DFT results

formula & symmetry & case & method & remark & result & observed \\
\hline
Mo₄Ti₈CN₃ & P3̄m1, #164 & - & WC & - & density of states N(E) averaged over approximately EF ± 0.4 eV 0.896 states/eV per atom & - \\
Bi₃SbTe₆ & - & 2D sheet & GGA-PBE & - & ionisation energy 5.29 eV & - \\
rock-salt SiC & Fm-3m & - & GGA-PBEsol & - & density of states N(E) averaged over approximately EF ± 0.2 eV 0.120 states/eV per atom & - \\
InZn₂AuSe₄ & I4̄2m, #121 & - & GGA-PBE & - & calculated density 6.072 g/cm3; mean nearest-neighbour distance 2.534 Å; unit-cell parameter a 5.912 Å; lattice constant c 11.87 Å; ⟨d⟩ from the Au site to its 4 NNs 2.616 Å & - \\
zinc-blende ZnS & - & +1% biaxial strain in the (111) plane & GW (G0W0@PBE) & - & calculated minimum direct band gap 3.250 eV & unstrained ZnS (β, zincblende, F-43m): band gap = 3.84 eV \\
Pb₂CaLi & F4̄3m, #216 & - & PW91 & - & mean atomic volume 29.0 Å^3/atom & - \\
Ba3HfTiO7 & I4mm & - & MACE-MPA-0 (machine-learned potential) & without LO-TO splitting & highest Γ-point phonon frequency 650 cm⁻¹ & - \\
MnCaGe₂O₇ & Ama2, #40 & - & PBE+U & - & mean atomic volume 13.9 Å^3/atom & - \\
YAgSeTe & R3m & on the lattice of LaAgSeTe & PBE+D3(BJ) & - & mean nearest-neighbour distance 2.882 Å; ⟨d⟩ from the Y site to its 6 NNs 3.050 Å & - \\
LuLaO₃ & P3m1, #156 & on the lattice of LaScO3 & r²SCAN & - & mean nearest-neighbour distance 2.265 Å; ⟨d⟩ from the Lu site to its 4 NNs 2.170 Å & - \\
TaScSb₂Cl₂ & P2/m, #10 & at 8 GPa & PBE+D3(BJ) & - & density of states N(E) averaged over approximately EF ± 0.2 eV 0.496 states/eV per atom & - \\
Cs2AuCoF6 & Fm-3m & - & GGA-PBEsol & doubtful & unit-cell parameter a 8.606 Å; ⟨d⟩ from the Au site to its 6 NNs 2.420 Å & - \\
In4Se3S & R3m & at 4 GPa & HSE & - & calculated band gap 1.06 eV & - \\
ordered Sn₀.₅Si₀.₅O₂ & Pmma, #51 & - & revPBE & doubtful & hole effective mass (harmonic mean over directions) 1.604 m_0 & - \\
ordered Al₀.₅In₀.₅GaS₃ & R3, #146 & - & DFT-LDA & - & calculated minimum direct band gap 1.184 eV & - \\
AlNi & R3̄m, #166 & - & GGA-PBE & - & mean atomic volume 13.1 Å^3/atom & AlNi (Pm-3m): volume = 11.96 Å³/atom (diffraction) \\
SnSi3 & R3m & - & PBEsol0 & - & calculated minimum direct band gap 1.567 eV & - \\
Mo4S5Se3 & P3m1 & - & GFN1-xTB (tight binding) & doubtful: it relaxed to a cell whose proportions differ from the given one's by over 8% & mean atomic volume 18.7 Å^3/atom & - \\
Al₄B₄N₇As & Pmm2, #25 & - & r²SCAN+D3(BJ) & - & hole effective mass (harmonic mean over directions) 0.380 m_0 & - \\
CuCaSe₂ & P4/mmm, #123 & - & GGA-PBEsol & without LO-TO splitting & highest Γ-point phonon frequency 249 cm⁻¹ & - \\
GdYO₃ & P3m1, #156 & +1% uniaxial strain along [1-100] & GGA-PBEsol & - & largest local spin magnetic moment μ_spin 6.774 μB; E_strain 0.436 meV atom⁻¹; axial stress under uniaxial loading (tensile positive) 0.788 GPa & - \\
ordered Mo₀.₅W₀.₅Te₂ & C2/m, #12 & +2.4% uniaxial strain along [010] & rev-vdW-DF2 & doubtful & hole effective mass (harmonic mean over directions) 1.356 m_0 & - \\
GePb₂ & P3̄m1, #164 & - & PET-OMat-S (machine-learned potential) & without LO-TO splitting & highest Γ-point phonon frequency 164 cm⁻¹ & - \\
MgCd2SnO4 & P3m1 & - & r²SCAN & doubtful: it includes the strain energy of another functional's geometry & formation energy -1.45 eV/atom & - \\